First-principles data

Mo3SnS4Se4 [Pmm2, No. 25] (under biaxial strain of -1.5% in the (010) plane) was studied in PBE+D3(BJ), where its unit cell dimension a equals 3.195 Å, its cell length b equals 12.49 Å, its c lattice constant equals 5.871 Å, its D_calc equals 6.029 g/cc, its average nearest-neighbor distance ⟨dNN⟩ equals 2.465 Å and its shortest Se nearest-neighbour distance equals 2.526 Å.
Na2AuP [Cmcm, No. 63] was studied in GGA-PBE, where its unit cell dimension a equals 8.750 Å, its cell length b equals 6.786 Å, its c lattice constant equals 5.965 Å, its D_calc equals 5.137 g/cc, its average nearest-neighbor distance ⟨dNN⟩ equals 2.672 Å and its shortest P nearest-neighbour distance equals 2.408 Å.
Within PBE+D3(BJ), W2Mo2S7Te [P3m1, No. 156] (under biaxial strain of +2.25% in the (0001) plane) is found to have a unit cell dimension a of 3.262 Å, a c lattice constant of 24.45 Å, a D_calc of 6.718 g/cc, an average nearest-neighbor distance ⟨dNN⟩ of 2.448 Å, a shortest W nearest-neighbour distance of 2.431 Å and a first-shell W bond distance (max.) of 2.432 Å.
NaAlSi [P4/nmm, No. 129] (under biaxial strain of +2.25% in the (001) plane) was studied in GGA-PBEsol, where its unit cell dimension a equals 4.194 Å, its c lattice constant equals 7.198 Å, its D_calc equals 2.047 g/cc, its average nearest-neighbor distance ⟨dNN⟩ equals 2.748 Å, its shortest Na nearest-neighbour distance equals 3.089 Å and its first-shell Na bond distance (max.) equals 3.564 Å. Experiment gives unstrained NaAlSi (P4/nmm) a = 4.119, c = 7.362 Å (polycrystal).
Zr2O3S [Pmm2] was studied in GGA-PBE, where its unit cell dimension a equals 3.957 Å, its cell length b equals 7.246 Å, its c lattice constant equals 7.094 Å, its D_calc equals 4.287 g/cc, its average nearest-neighbor distance ⟨dNN⟩ equals 2.102 Å and its shortest S nearest-neighbour distance equals 2.577 Å.
Within GGA-PBE, NbCrSn [Ima2] is found to have a unit cell dimension a of 7.851 Å, a cell length b of 11.92 Å and a c lattice constant of 6.896 Å.
Within GGA-PBE, Hf2VCN2 [Immm, No. 71] (under biaxial strain of -1.2% in the (001) plane) (remark: doubtful) is found to have a unit cell dimension a of 3.154 Å, a cell length b of 4.337 Å, a c lattice constant of 9.583 Å, a D_calc of 11.35 g/cc, an average nearest-neighbor distance ⟨dNN⟩ of 2.169 Å and a shortest N nearest-neighbour distance of 2.169 Å.
Within GGA-PBE, Sm2FeGe3 [P6/mmm, No. 191] is found to have a unit cell dimension a of 8.390 Å and a c lattice constant of 4.125 Å.
PbSi6C7 [R3m, No. 160] (under biaxial strain of -0.5% in the (0001) plane) was studied in GGA-PBEsol, where its unit cell dimension a equals 3.147 Å, its c lattice constant equals 54.93 Å, its D_calc equals 4.862 g/cc, its average nearest-neighbor distance ⟨dNN⟩ equals 1.898 Å, its shortest Si nearest-neighbour distance equals 1.831 Å and its first-shell Si bond distance (max.) equals 1.920 Å.
Rb2HgF4 [I4/mmm, No. 139] (under 1.5 GPa) was studied in r²SCAN, where its unit cell dimension a equals 4.528 Å, its D_calc equals 5.309 g/cc, its average nearest-neighbor distance ⟨dNN⟩ equals 2.370 Å, its shortest Hg nearest-neighbour distance equals 2.257 Å, its first-shell Hg bond distance (max.) equals 2.264 Å and its ΔV/V equals -3.408 %. In the lab, Rb2HgF4 (I4/mmm) at ambient pressure shows a = 4.556 Å (single crystal, single-crystal diffraction).
TiSn3S4Se4 [C2/m, No. 12] (under biaxial strain of +1% in the (010) plane) was studied in r²SCAN, where its unit cell dimension a equals 12.86 Å, its cell length b equals 7.436 Å, its c lattice constant equals 7.585 Å, its D_calc equals 4.715 g/cc, its average nearest-neighbor distance ⟨dNN⟩ equals 2.565 Å and its shortest S nearest-neighbour distance equals 2.456 Å.
Within GGA-PBE, manganese distannide (MnSn2) [I4/mcm, No. 140] is found to have a unit cell dimension a of 6.644 Å, a c lattice constant of 5.413 Å, a D_calc of 8.126 g/cc and an average nearest-neighbor distance ⟨dNN⟩ of 2.786 Å. Experiment gives it a = 6.66 Å (tI12).
Within GGA-PBEsol, ZrWN [P4/nmm, No. 129] is found to have a unit cell dimension a of 3.000 Å, a c lattice constant of 9.470 Å, a D_calc of 11.27 g/cc and an average nearest-neighbor distance ⟨dNN⟩ of 2.193 Å.
Within DFT-LDA, ordered Ga0.75Al0.25As [Cm, No. 8] is found to have a unit cell dimension a of 14.78 Å, a cell length b of 3.975 Å, a c lattice constant of 6.870 Å, a D_calc of 4.981 g/cc, an average nearest-neighbor distance ⟨dNN⟩ of 2.435 Å and a β (conventional cell) of 117.7 deg.
Cu2PbPAs [P4mm, No. 99] was studied in GGA-PBE, where its unit cell dimension a equals 3.794 Å, its c lattice constant equals 7.429 Å, its D_calc equals 6.836 g/cc, its average nearest-neighbor distance ⟨dNN⟩ equals 2.536 Å, its shortest P nearest-neighbour distance equals 2.405 Å and its first-shell P bond distance (max.) equals 2.405 Å.
In2TlGaTe4 [I222] (-1.2% biaxial strain in the (100) plane) was studied in GGA-PBEsol, where its unit cell dimension a equals 6.949 Å, its cell length b equals 8.190 Å, its c lattice constant equals 8.222 Å, its D_calc equals 7.197 g/cc, its average nearest-neighbor distance ⟨dNN⟩ equals 2.874 Å and its shortest In nearest-neighbour distance equals 2.809 Å.